Simulation summary

VPtSi, slab cut parallel to the (110) plane, thickness t ≈ 8 Å (ordered-cell indices), Pb substitution at the outermost Si sites by DFT-PBEsol => ionization energy 4.47 eV
zinc-blende GaP [F-43m], (110) surface, 7.7 Å film by rSCAN => ionization energy 5.70 eV; vs measured: ionisation energy 5.95 eV ((110) face)
rutile ZnF2(0 0 1) [#136], 4.7 Å thick film by DFT (LDA) => ionization energy 7.74 eV
Ga3PAs2 [P3m1], (11-20) surface, 7.9 Å film by DFT-PBEsol => ionization energy 5.09 eV